First-principles data

CrCo7 (P4/mmm), +1.5% biaxial strain in the (001) plane by PBEsol (remark: doubtful) -> net moment 0.96 μB per atom
VSe2 (R3m), at 0.5 GPa by HSE06+D3(BJ) -> net moment 0.33 μB per atom
MnPt3O8 (#166) by r2SCAN+rVV10 -> net moment 0.25 μB per atom
Zr2Fe8SiGe3 (#38), FM spin arrangement by r2SCAN -> net moment 1.37 μB per atom
PuSb (P4/mmm) by LDA -> net moment 2.82 μB per atom [experiment: PuSb (Fm-3m): saturation moment per atom 0.34 μB (single crystal, 5 K, SQUID magnetization)]
Ca2OsBiO6 (R-3), -3% biaxial strain in the (0001) plane, other dimensions held by HSE12 -> net moment 0.30 μB per atom
TiReFe4 (#216), in the TiMnFe4 lattice by r2SCAN -> net moment 1.73 μB per atom
Fe6Al2SnPb3 (#44), at 9 GPa by HSE06 -> net moment 1.27 μB per atom
MnReIr8 (P4/m), spins parallel by WC -> net moment 0.22 μB per atom
Ir3Fe3Pd (#63), at 3 GPa by PBEsol -> net moment 0.00 μB per atom
Fe4SnC2Se (P-6m2) by WC -> net moment 0.57 μB per atom
NbMoCo10 (#149), at 1.5 GPa by PBEsol -> net moment 0.76 μB per atom
Tl4MnSnF12 (#166), at 2 GPa by r2SCAN -> net moment 0.17 μB per atom
RbRuO3 (P21/c) by PBEsol (remark: not the ground state; doubtful) -> net moment 0.05 μB per atom
CuFeBr2I2 (#1), (010) plane strained biaxially by +1% by PBEsol -> net moment 0.00 μB per atom
Fe5Pt6Pd (#65) by r2SCAN -> net moment 1.59 μB per atom
Co4Cu5Ni (#10) by LDA -> net moment 0.69 μB per atom
C4H8CuN2O4 (#14) by MVS -> net moment 0.05 μB per atom
Ni3Sn-type Ni3In, at 12 GPa by LDA -> net moment 0.07 μB per atom
YUO4 (#123) by r2SCAN -> net moment 0.17 μB per atom
B20 chromium monogermanide, +0.75% [111] uniaxial strain by PBEsol -> net moment 0.37 μB per atom
Ir2RhCo4Ni (#123) by rVV10 -> net moment 0.90 μB per atom
GdGaO3 (gadolinium orthogallate) (#221) by r2SCAN -> net moment 1.40 μB per atom
BaFeSbO6 (#149), ↑↓↑↓ spin stacking of (10-11) planes by HSE06 -> net moment 0.00 μB per atom